DFT results

cubic MoRu2Al (Fm-3m), Ta incorporated on the Mo sublattice, sublattice concentration 1/8; DFT-PBEsol; a: 6.064 Å; average distance from the dopant site to its 8 nearest neighbors: 2.633 Å; per-atom volume change ΔV/V0: 0.412 %
rhombohedral AgCl (R-3m), Cd incorporated on the Ag sublattice, 12.5% Cd doping, +2.4% biaxial strain in the (111) plane; DFT-PBEsol; a: 3.942 Å; unit cell dimension c: 9.268 Å; average distance from the dopant site to its 6 nearest neighbors: 2.804 Å; per-atom volume change ΔV/V0: 2.535 %
PdZnAl4 (R-3m); DFT-PBEsol; a: 4.158 Å; unit cell dimension c: 20.57 Å
InGaNAs (P3m1); DFT-PBE; a: 3.807 Å; unit cell dimension c: 6.271 Å; calculated density: 5.769 g/cc; average nearest-neighbor distance ⟨dNN⟩: 2.159 Å; minimum nearest-neighbour distance: 1.969 Å
Nb2GaC MAX phase (P63/mmc), P incorporated on the C sublattice, sublattice concentration 1/8; DFT-PBE; a: 3.195 Å; unit cell dimension c: 13.56 Å; average distance from the dopant site to its 6 nearest neighbors: 2.336 Å; per-atom volume change ΔV/V0: 2.675 %
trigonal CdHg2Te3 (P3m1); DFT (r2SCAN); a: 4.651 Å; unit cell dimension c: 11.37 Å
D023 ZrAl3, Zn incorporated on the Al sublattice (site 2 of 3), Zn doping level: 8.33%; DFT (r2SCAN); a: 3.999 Å; unit cell dimension c: 17.16 Å; average distance from the dopant site to its 12 nearest neighbors: 2.914 Å; per-atom volume change ΔV/V0: -0.281 %
α-GeS; rev-vdW-DF2; a: 10.58 Å; length of lattice vector b: 3.687 Å; unit cell dimension c: 4.287 Å; calculated density: 4.158 g/cc; average nearest-neighbor distance ⟨dNN⟩: 2.462 Å; average layer-to-layer distance: 5.290 Å [lab value: a = 10.494, b = 3.642, c = 4.305 Å (orthorhombic layered, single crystal, 300 K, single-crystal XRD, on the paper's own axes), density = 4.24 g/cm³ (orthorhombic, single crystal, calculated from X-ray cell)]
Sc16Al15Au (Fm-3m); DFT (r2SCAN); a: 13.50 Å
orthorhombic HfZrO4 (Pban); DFT-PBEsol; a: 5.050 Å; length of lattice vector b: 5.153 Å; unit cell dimension c: 5.047 Å
Y2C2IBr, Se incorporated on the Br sublattice in a sheet, sublattice concentration 1/4; DFT (LDA); a: 3.775 Å; length of lattice vector b: 6.918 Å; thickness between the outermost atoms: 6.717 Å; average distance from the dopant site to its 3 nearest neighbors: 2.744 Å; areal strain based on area per atom: 0.674 %
CdI2-type HfS2, I incorporated on the S sublattice, (0001)-oriented, in-plane biaxial strain of +1.6%, 1 of 18 sites doped; PBE+D3(BJ); a: 3.656 Å; unit cell dimension c: 5.892 Å; average distance from the dopant site to its 3 nearest neighbors: 2.941 Å; per-atom volume change ΔV/V0: 2.950 %